Task: estimate the DFT (PBEsol) result for rhombohedral KBiTe₂ [#160] (at a pressure of 3 GPa).
Answer: average volume per atom 33.1 Å3/atom

Q: What does DFT (PBEsol) give for MgZn4SeTe4 [R3m]?
A: The average volume per atom is 27.8 Å3/atom.

Q: What does vdW-DF3-opt1 give for cubic IrPt₃ [#221]?
A: The average volume per atom is 15.0 Å3/atom.

Task: estimate the DFT-LDA result for cubic IrNi [#221].
Answer: average volume per atom 12.0 Å3/atom

Task: estimate the PET-OMAD-S (machine-learned potential) result for tetragonal HgSnZn₂Te₄ [#82].
Answer: average volume per atom 33.3 Å3/atom

Q: What does HSE06 hybrid DFT give for Pd2P4S11O [P2]?
A: The average volume per atom is 22.2 Å3/atom.

Task: estimate the mBEEF result for Hf2GeSb3 [P-4m2].
Answer: average volume per atom 21.4 Å3/atom

Task: estimate the r2SCAN meta-GGA result for trigonal ordered BeHg₀.₅Zn₁.₅O₃ [#156].
Answer: average volume per atom 10.7 Å3/atom

Q: What does WC give for monoclinic CaZn₂PBr₃ [#6]?
A: The average volume per atom is 26.5 Å3/atom.

Experiment gives unstrained Cu2HgGeS4 (I-42m) a volume of 19.84 Å³/atom (diffraction).
Q: What does HSE06 hybrid DFT give for stannite-type Cu₂HgGeS₄ (under uniaxial strain of -1.5% in the [110] direction)?
A: The average volume per atom is 20.1 Å3/atom.

Q: What does r²SCAN+rVV10 give for tetragonal YPt₂NiB [#123]?
A: The average volume per atom is 14.8 Å3/atom.

Q: What does DFT-LDA give for cubic Na₂AgSn [#216]?
A: The average volume per atom is 20.5 Å3/atom.

Q: What does PET-OMAD-S (machine-learned potential) give for monoclinic Sr₄YSc₇O₁₆ [#6]?
A: The average volume per atom is 12.5 Å3/atom.

Q: What does r2SCAN meta-GGA give for AgCdAlS3 [Cm]?
A: The average volume per atom is 22.6 Å3/atom.

Q: What does DFT (PBEsol) give for trigonal Ta₂W₇ [#164]?
A: The average volume per atom is 16.0 Å3/atom.

Task: estimate the PET-OMat-S (machine-learned potential) result for cubic MgZrRhAl [#216].
Answer: average volume per atom 16.9 Å3/atom

Q: What does optB88-vdW give for cubic CdLa₃O [#221] (under uniaxial strain of +2% in the [110] direction)?
A: The average volume per atom is 26.4 Å3/atom.

Q: What does PBEsol+D3(BJ) give for tetragonal ordered In₀.₄Al₀.₆P₀.₂As₀.₈ [#119] (at a pressure of 4 GPa)?
A: The average volume per atom is 22.5 Å3/atom.

Q: What does PET-OMat-S+D3(BJ) (machine-learned potential) give for rhombohedral SbGaSSe₂ [#160]?
A: The average volume per atom is 25.4 Å3/atom.

Q: What does PET-OMat-S (machine-learned potential) give for AuNi2In [I-4m2]?
A: The average volume per atom is 14.8 Å3/atom.

Q: What does vdW-DF3-opt2 give for defect chalcopyrite CdAl₂Te₄?
A: The average volume per atom is 32.4 Å3/atom.

Q: What does PET-MAD-S 1.6 (machine-learned potential) give for rhombohedral InGa₅ScN₇ [#160]?
A: The average volume per atom is 12.4 Å3/atom.

Task: estimate the HSE06 hybrid DFT result for SiGe7 [R3].
Answer: average volume per atom 20.7 Å3/atom

Task: estimate the DFT-LDA result for orthorhombic ordered K₀.₂₅Na₀.₇₅CN [#42].
Answer: average volume per atom 15.7 Å3/atom

Q: What does MACE-MPA-0+D3(BJ) (machine-learned potential) give for rhombohedral KMg₄Sb₃ [#166] (biaxial ε_∥ = +1%, (0001) plane)?
A: The average volume per atom is 29.2 Å3/atom.

Task: estimate the r2SCAN meta-GGA result for monoclinic Pd₂Cl₅F₃ [#8].
Answer: average volume per atom 19.3 Å3/atom

Task: estimate the SCAN result for TaIrCu2 [I4/mmm].
Answer: average volume per atom 13.5 Å3/atom

Task: estimate the WC result for tetragonal SnSi₅ [#119].
Answer: average volume per atom 22.4 Å3/atom

Q: What does r2SCAN meta-GGA give for γ′-trinickel aluminide [#221] (biaxial ε_∥ = +1.2%, (110) plane)?
A: The average volume per atom is 11.1 Å3/atom.

Task: estimate the HSE06 hybrid DFT result for orthorhombic ZnPt₂In [#25].
Answer: average volume per atom 16.1 Å3/atom

Experimentally, ZnTe (P63mc) has a volume of 27.59 Å³/atom (diffraction).
Q: What does MS2 give for hexagonal zinc telluride [#186]?
A: The average volume per atom is 27.9 Å3/atom.

Task: estimate the r2SCAN meta-GGA result for Hg5S3Te2 [Imm2].
Answer: average volume per atom 29.4 Å3/atom